First-principles data

DFT (PBEsol) run on BTl3Al3Sb7 (space group #160) finished: density of states within about 0.4 eV of the Fermi energy = 0.138 states/eV per atom
DFT (PBEsol) run on La4CuO7 (space group #12), +0.8% uniaxial strain along [100] finished: cell volume per atom = 14.8 Å³ per atom
MS1 run on Ga3Al2P4As (space group R3m), +1% biaxial strain in the (0001) plane finished: cell volume per atom = 21.3 Å³ per atom
rVV10 run on C9H14I6N2O4 (space group #4) finished: calculated energy gap = 1.95 eV
r2SCAN meta-GGA run on InBiSSe2 (space group #156) (remark: doubtful: it includes the strain energy of another functional's geometry) finished: heat of formation = -0.55 eV per atom
r2SCAN meta-GGA run on Hf3Pd2Al3 (space group #189), -1% uniaxial strain along [1-100] finished: cell parameter a = 7.075 angstrom, cell length c = 3.344 angstrom, theoretical density = 9.444 g/cm³, mean distance to the closest neighbouring atom = 2.749 angstrom, minimum first-shell coordination distance d_min of Hf = 2.725 angstrom, longest center-to-vertex distance in the Hf coordination polyhedron = 3.344 angstrom
r2SCAN+rVV10 run on Pb4SnS4Te (space group #160) finished: cell volume per atom = 27.1 Å³ per atom
DFT-LDA run on Au2AgSn4 (space group #166), at 6 GPa finished: calculated energy gap = 0.00 eV
CAM-B3LYP run on Se (space group #20), +0.5% uniaxial strain along [100] finished: calculated minimum direct band gap = 4.789 eV; vs experiment: unstrained Se (P3221): smallest direct gap 1.95 eV (at an unstated temperature)
r2SCAN meta-GGA run on SrLa2Al2Ge4 (space group P-1), P-1 order finished: theoretical density = 5.574 g/cm³, mean distance to the closest neighbouring atom = 2.731 angstrom, cell parameter a = 6.311 angstrom, unit-cell parameter b = 8.593 angstrom, cell length c = 8.980 angstrom
DFT (PBEsol) run on BaSiO3 (space group P212121), +2.4% biaxial strain in the (001) plane (remark: doubtful: two programs disagree under PBEsol) finished: strain energy = 6.638 meV/atom
DFT-LDA run on CuCd2GaTe4 (space group Pmn21) (remark: doubtful: it includes the strain energy of another functional's geometry) finished: heat of formation = -0.24 eV per atom
MS1 run on Co2RhNi2Al5 (space group #38) (remark: doubtful: it includes the strain energy of another functional's geometry) finished: heat of formation = -0.77 eV per atom
AM05 run on Sc3IrCu2Al3 (space group P-62m) finished: heat of formation = -0.57 eV per atom
DFT (PBEsol) run on Ga5N3P2 (space group #160), +3% biaxial strain in the (0001) plane finished: density of states within about 0.2 eV of the Fermi energy = 0.048 states/eV per atom, strain energy = 19.09 meV/atom, mean in-plane stress (negative in compression) = 6.730 GPa
r2SCAN meta-GGA run on Ga2InAs2Sb (space group #156) finished: cell volume per atom = 26.7 Å³ per atom
SevenNet-0+D3(BJ) (machine-learned potential) run on C4I2F6Te (space group #15) finished: heat of formation = -0.73 eV per atom
r2SCAN meta-GGA run on Mg4LaAl3 (space group P4/mmm), on the lattice of Mg4LaGa3 finished: calculated energy gap = 0.00 eV
SevenNet-0 (machine-learned potential) run on FePdAl2 (space group P4/mmm) (remark: without LO-TO splitting) finished: highest phonon wavenumber at q = 0 (without LO–TO splitting) = 374 1/cm
CHGNet 0.3.0 (machine-learned potential) run on LaMoSbO6 (space group P312) (remark: without LO-TO splitting) finished: highest phonon wavenumber at q = 0 (without LO–TO splitting) = 577 1/cm
DFT (PBEsol) run on TmCuGe (space group #186), +2.4% uniaxial strain along [11-20] finished: density of states within about 0.2 eV of the Fermi energy = 2.830 states/eV per atom, spin polarisation of the electronic states near the Fermi level = -85.54 %, largest local magnetic moment (spin contribution) = 1.453 μB, strain energy = 4.276 meV/atom, tension-positive uniaxial stress = 3.036 GPa
HSE06+D3(BJ) run on TeSe2 (space group P21) finished: calculated energy gap = 1.40 eV
PET-OMat-S (machine-learned potential) run on HfTiAu2 (space group C2/m), +3.6% uniaxial strain along [100], other dimensions held finished: strain energy = 14.49 meV/atom, tension-positive uniaxial stress = 6.679 GPa
DFT (PBEsol) run on Mg2SnO4 (space group #164) finished: frequency of the lowest Γ-point optical mode (negative values denote imaginary frequencies) = -44.57 1/cm, mean high-frequency relative permittivity = 3.740, directionally averaged long-wavelength refractive index = 1.934, birefringence n∥ − n⊥ relative to the optic axis = 0.096